DFT results

At the DFT-HSE06 level, hexagonal ScAlCO in P6₃mc, hexagonal shows a calculated smallest direct gap of 3.515 eV.

According to DFT-PBE, hexagonal Li₈CoO₆ in P6₃cm, hexagonal (ε = +2% along [0001], all other strain components zero) has a mean distance to the nearest neighbour of 1.909 Å, a shortest distance from O to its first shell of neighbours of 1.749 Å and a longest distance from O to its first shell of neighbours of 2.151 Å.

Experimentally, unstrained EuGa4 (I4/mmm) has a volume of 20.94 Å³/atom (diffraction). According to DFT-PBE, EuGa4 in I4/mmm (+1.5% biaxial strain in the (001) plane) has a volume of 21.2 Å³/atom.

Experimentally, unstrained Al2O3 (R-3c) has a volume of 8.50 Å³/atom (diffraction). According to optB88-vdW, alpha-Al2O3 in R-3c (-1.2% biaxial strain in the (0001) plane) has a volume of 8.7 Å³/atom.

According to optB88-vdW, hexagonal lithium monoboride (LiB) in P6₃/mmc, hexagonal has a volume of 10.8 Å³/atom.

At the DFT-PBE level, rhombohedral Mn₂CoNiSb₂ in R3m, rhombohedral (biaxial ε_∥ = +1.6%, (11-20) plane) shows a volume of 17.0 Å³/atom.

According to DFT (LDA), ZnScAlO4 in Imma (on the lattice of ZnGaAlO4) has a calculated band gap of 3.75 eV.

At the DFT-PBE level, monoclinic Pd₃NiGe₂Si₂ in Pm, monoclinic (under uniaxial strain of +1.5% in the [100] direction) shows a lattice constant a of 5.681 Å, a lattice constant b of 3.475 Å, a lattice constant c of 6.168 Å, a density of 7.900 g/cm³, a mean distance to the nearest neighbour of 2.431 Å and a shortest distance from Ni to its first shell of neighbours of 2.403 Å.

Measurements on unstrained TiCo2Al (Fm-3m) find a saturation moment per atom of 0.185 μB. At the DFT-PBEsol level, tetragonal TiCo₂Al in P4/mmm, tetragonal (biaxial ε_∥ = +3%, (110) plane) shows a magnetic moment of 0.17 μB/atom.

At the PET-OMat-S (machine-learned potential) level, ReNiP in Pnma shows a bulk modulus of 253 GPa.

At the PBE0@PBE level, orthorhombic W₂MoO₉ in Cmmm, orthorhombic shows a calculated smallest direct gap of 3.160 eV.

At the r2SCAN+D3(BJ) level, tetragonal Cu₂ZnSnO₄ in P4mm, tetragonal (P = 6 GPa) (remark: doubtful: the cell's symmetry or starting geometry may have kept it from a lower structure) shows a density of states within about 0.2 eV of the Fermi level of 0.326 states/eV per atom.

At the GLLB-SC level, monoclinic ordered Cd₀.₇₅Zn₀.₂₅Se in Cm, monoclinic (biaxial ε_∥ = -2%, (010) plane) shows a calculated band gap of 1.64 eV.

According to GLLB-SC, orthorhombic ordered SnS₁.₅Se₀.₅ in Imm2, orthorhombic has an electron effective mass of 0.42 m_e.

At the PBE+U level, orthorhombic Tb₂MnSbO₇ in Imma, orthorhombic shows a volume of 12.6 Å³/atom.

At the TPSS level, orthorhombic Ag₂NiSn in Pmmn, orthorhombic (remark: doubtful: it includes the strain energy of another functional's geometry) shows a formation energy of 0.00 eV/atom.